We ran HSE06 on BaLaFeO4 [I4mm] and found that its calculated minimum direct energy gap is 3.53 eV.
When Pt3SeSBr2 [Imm2] is calculated with HSE06, the calculated minimum direct energy gap is 1.98 eV.
When thallium trichlorostannate [Cc] is calculated with HSE06, the calculated minimum direct energy gap is 3.33 eV and the calculated band gap including spin-orbit coupling is 2.94 eV.
When platinum(IV) selenide [P-3m1] is calculated with HSE06, the calculated minimum direct energy gap is 1.27 eV.
We ran HSE06 on CuHfTaS5 [P2_1/m] and found that its calculated minimum direct energy gap is 0.81 eV.
In the lab, MgAl2S4 (Pnma) shows a band gap of 4.33 eV (single crystal, 13 K, optical absorption). When magnesium thioaluminate [P6_3mc] is calculated with HSE06, the calculated minimum direct energy gap is 3.17 eV.
When CsSiBr3 [R3m] is calculated with HSE06, the calculated minimum direct energy gap is 1.56 eV.
As measured, Sb2Se3 (orthorhombic, Pnma) has a smallest direct gap of 1.17 eV (298 K). We ran rev-vdW-DF2 on diantimony triselenide [R3m] and found that its calculated minimum direct energy gap is 0.08 eV.
When Si3Cl4F4 [P1] is calculated with HSE06, the calculated minimum direct energy gap is 2.90 eV.
When Ge2As2Se3S2 [P-3m1] is calculated with optB86b-vdW, the calculated minimum direct energy gap is 0.65 eV.
When BiGaO3 [Pm] is calculated with r2SCAN, the calculated minimum direct energy gap is 3.32 eV.
We ran r2SCAN+rVV10 on S3O8 [Cm] and found that its calculated minimum direct energy gap is 5.27 eV.
We ran HSE06 on Cu2ZrCl6 [C2/m] and found that its calculated minimum direct energy gap is 3.29 eV.
We ran HSE06 on CaZn4O5 [I-4] and found that its calculated minimum direct energy gap is 3.04 eV, its volumetric mass density is 4.93 g/cm³ and its E_hull (compound itself excluded from the hull) is 52 meV per atom.
When Rb2MgSnCl6 [P2_1] is calculated with HSE06, the calculated minimum direct energy gap is 3.22 eV and the calculated band gap including spin-orbit coupling is 3.03 eV.
When WOBr3 [C2/m] is calculated with HSE06, the calculated minimum direct energy gap is 1.24 eV.